Computed values

| Formula | Symmetry | System | expt. | Method | Calculated electronic band gap [eV] |
|---|---|---|---|---|---|
| ZrTiSi2 | Pmc21 | +2% uniaxial strain along [001] | - | DFT (r2SCAN) | 0.0 |
| Na | P63/mmc | - | Na (bcc, Im-3m): band gap 0 eV (a metal, no gap) | DFT-PBE | 0.0 |
| TaNbO5 | #11 | pressure: 8 GPa | - | GLLB-SC | 4.4 |
| PbSn | #22 | +0.5% (100) biaxial strain | - | DFT (LDA) | 0.0 |
| InAlSb2 | #122 | +3% (001) biaxial strain | - | DFT-PBEsol | 0.2 |
| SbGaSe2Te | #8 | -1.5% (100) biaxial strain | - | vdW-DF-cx | 0.0 |
| wurtzite beryllium telluride | - | - | BeTe (F-43m): band gap 2.8 eV | WC | 2.1 |
| Ga2SbB3N6 | P3m1 | - | - | hybrid DFT (HSE06) | 0.0 |
| YTaBr7Cl | #1 | +1.2% (100) biaxial strain | - | PBE+D3(BJ) | 1.4 |
| InGaN2 | #156 | - | In0.5Ga0.5N (alloy, wurtzite, P63mc): band gap 1.75 eV (film, 295 K, optical absorption) | GW (G₀W₀@PBE) | 0.8 |
| InAlO3 | R32 | - | - | HSEsol | 3.9 |
| BiSbTe3 | P3m1 | at 0.5 GPa | - | HSE06@PBE | 0.5 |
| Al3P2As | #9 | - | - | optB86b-vdW | 1.5 |
| fluorite-type silicon(IV) oxide | #225 | - | SiO2 (quartz, P3121): band gap 9.0 eV (approximate) | WC | 1.8 |
| TaVN2 | Pmm2 | - | - | SCAN | 0.0 |
| H2CdGeO4 | #6 | -3% (001) biaxial strain | - | GW (G₀W₀@PBE) | 3.2 |